First-principles data

ThZnP2 [P3m1] by DFT (r2SCAN) -> volume per atom 23.9 A^3/atom
YNiC [I4_1md] by DFT (r2SCAN) -> volume per atom 13.3 A^3/atom
NaMgSb [P4/nmm] by r²SCAN+rVV10 -> volume per atom 27.1 A^3/atom [measured: volume 27.57 Å³/atom (diffraction)]
Ba2PbHfO6 [Fm-3m] by DFT (r2SCAN) -> volume per atom 15.1 A^3/atom
cesium tetrachlorogallate (CsGaCl4) [Pnma] by r²SCAN+rVV10 -> volume per atom 31.4 A^3/atom [measured: volume 31.91 Å³/atom (diffraction)]
Sc2MgFe [P4/mmm] by DFT (r2SCAN) -> volume per atom 20.1 A^3/atom
AlNb(CN2)4 [P2/c] by r²SCAN+D4 -> volume per atom 13.3 A^3/atom
BiSn3Se4Br [Cm] by r²SCAN+rVV10 -> volume per atom 29.8 A^3/atom
CuZn3GaS5 [C222_1] by DFT (r2SCAN) -> volume per atom 19.2 A^3/atom
Cs3BiS4 [R3c] by DFT (r2SCAN) -> volume per atom 38.3 A^3/atom
Ag3P2Te [P21/c] by DFT (r2SCAN) -> volume per atom 22.1 A^3/atom
molybdenum diphosphide (MoP2) [P6_3/mmc] by DFT (r2SCAN) -> volume per atom 16.5 A^3/atom
lanthanum monohydride (LaH) [P4_2/mmc] by r²SCAN+rVV10 -> volume per atom 21.2 A^3/atom
In3I2Cl [Cmcm] by r²SCAN+rVV10 -> volume per atom 33.3 A^3/atom
lithium nitridotungstate (Li6WN4) [P4_2/nmc] by DFT (r2SCAN) -> volume per atom 9.8 A^3/atom
Lu2Hf2TaAg3 [P4/nmm] by DFT (r2SCAN) -> volume per atom 20.9 A^3/atom
Se6Br2 [C2] by r²SCAN+rVV10 -> volume per atom 28.5 A^3/atom
Er2MgZr [Fm-3m] by DFT (r2SCAN) -> volume per atom 26.7 A^3/atom
NaBa2RuH5 [I4mm] by DFT (r2SCAN) -> volume per atom 15.1 A^3/atom
Ga2Nb3Br9 [C2/m] by r²SCAN+rVV10 -> volume per atom 27.6 A^3/atom
MgPdBi [F-43m] by DFT (r2SCAN) -> volume per atom 22.5 A^3/atom
Pd6HgTe2 [I4mm] by DFT (r2SCAN) -> volume per atom 19.0 A^3/atom
Ag2HgSnSe4 [I-42m] by r²SCAN+rVV10 -> volume per atom 27.7 A^3/atom [measured: Ag2HgSnSe4 (Pmn21): volume 27.13 Å³/atom (diffraction)]
CaInSe [P4/nmm] by r²SCAN+rVV10 -> volume per atom 26.5 A^3/atom
RaBaSn2O6 [P-6m2] by DFT (r2SCAN) -> volume per atom 14.9 A^3/atom
Ba2HfTiN4 [P4mm] by hybrid DFT (HSE06) -> volume per atom 16.8 A^3/atom
Cs3BeI5 [I4/mcm] by DFT (r2SCAN) -> volume per atom 46.7 A^3/atom
Pb2Bi2SiO4(PO4)2 [I2_12_12_1] by r²SCAN+rVV10 -> volume per atom 14.5 A^3/atom
Cs3KAu4 [Im-3m] by r²SCAN+rVV10 -> volume per atom 35.2 A^3/atom
CrO(OH) [Cmc21] by r²SCAN+rVV10 -> volume per atom 8.7 A^3/atom [measured: CrO(OH) (Pmn21): volume 7.82 Å³/atom (diffraction)]
Th2N2ClF [R3m] by hybrid DFT (HSE06) -> volume per atom 19.0 A^3/atom
Ca3Cu2O5 [Immm] by rev-vdW-DF2 -> volume per atom 12.2 A^3/atom